Computed values

## YAgTe2 [P-3m1]
DFT-LDA results
E_form: -0.9 eV/atom

## Ag3 Zr1 [P6_3/mmc]
DFT (PBEsol) results
E_form: 0.0 eV/atom

## Rb2HgSe2 [I4/mmm]
r2SCAN meta-GGA results
CBM effective mass: 0.42 m_0

## Pt2 S6 Sn1 [C2/m]
HSE06+D3(BJ) results
E_form: -0.6 eV/atom

## w-aluminium nitride, uniaxially strained by +1% along [0001]
revTPSS results
mean atomic volume: 11 Å³ per atom
observed: unstrained AlN (P63mc): volume = 10.43 Å³/atom (diffraction)

## L12 titanium trialuminide [Pm-3m]
PET-OMAD-S (machine-learned potential) results
compression modulus: 98 GPa
observed: TiAl3 (tI8, I4/mmm): bulk modulus = 105.6 GPa (polycrystal, average of single-crystal constants)

## Cd1 K2 Te4 Th1 [P2/m]
PET-MAD-S 1.6+D3(BJ) (machine-learned potential) results
E_form: -1.2 eV/atom

## C2 Si3 [Cm], ε_biax = +0.8% in the (001) plane
HSE06 hybrid DFT results
near-Fermi-level density of states (DOS, window half-width ≈ 0.2 eV): 0.106 states/eV per atom
E_strain: 1.458 meV/atom
direction-averaged in-plane stress σip (positive for tension): 2.495 GPa

## Fe2 La1 O9 Ru1 Sr2 [P-3m1]
LDA+U results
remark: doubtful: it includes the strain energy of another functional's geometry
ΔE_mix vs. P-3m1 Sr2LaFe3O9 and P-3m1 Sr2LaRu3O9: -24.38 meV/atom

## C2 Ge2 Pb3 Sn1 [Pmm2]
DFT (PBEsol) results
remark: without LO-TO splitting
highest Γ-point phonon frequency: 475 cm-1

## Cu1 Sn3 Sr1 [I4mm], cell parameters taken from SrCuGe3
DFT (PBEsol) results
calculated energy gap: 0.0 eV

## zincblende magnesium selenide
DD-r2SCANH results
calculated energy gap: 4.5 eV
observed: band gap = 4.05 eV (zinc blende, 300 K)

## Cu2 Ni1 [C2/m], cell parameters taken from PtCu2
DFT (PBEsol) results
lowest ω_opt(Γ) (< 0 if imaginary): 113.4 cm-1

## Al3NAs2 [P3m1]
r2SCAN meta-GGA results
volumetric mass density: 3.694 g/cm^3
average distance from each atom to its closest neighbor: 2.175 Å
unit-cell parameter a: 3.717 Å
c: 9.198 Å
average distance from the Al site to the atoms in its nearest-neighbour shell: 2.267 Å

## Bi1 Ge1 Lu1 [Cmcm]
WC results
near-Fermi-level density of states (DOS, window half-width ≈ 0.2 eV): 0.388 states/eV per atom

## potassium hexahydridosilicate (K2SiH6) [Fm-3m]
DFT (PBEsol) results
remark: without LO-TO splitting
highest Γ-point phonon frequency: 1748 cm-1
observed: highest zone-centre phonon = 1739 cm⁻¹ (powder, Raman)

## sodium bisulfide (NaHS) [I4/m], ε_biax = -1.2% in the (001) plane
G0W0+BSE results
index of refraction n at a wavelength of 589 nm accounting for electron-hole attraction: 1.994

## Ni5 Si1 [Cmmm]
rev-vdW-DF2 results
E_form: -0.3 eV/atom

## Cd1 Hg2 O5 Zn2 [R3m]
r2SCAN meta-GGA results
E_form: -0.9 eV/atom

## Al1 Nb2 W1 [P4/mmm]
MS0 results
mean atomic volume: 17 Å³ per atom

## HfCu3 [Pm-3m], on the lattice of VCu3
optB88-vdW results
remark: without LO-TO splitting
highest Γ-point phonon frequency: 239 cm-1

## Ge2 Ir6 Si1 [P-6]
MACE-MPA-0 (machine-learned potential) results
remark: without LO-TO splitting
highest Γ-point phonon frequency: 385 cm-1

## C1 Cs1 F1 O3 Pb1 [P-6m2]
HSE06 hybrid DFT results
calculated energy gap: 4.7 eV
observed: band gap = 4.15 eV

## Ba1 P2 Zn2 [Fmmm]
r2SCAN+SOC results
near-Fermi-level density of states (DOS, window half-width ≈ 0.4 eV): 0.310 states/eV per atom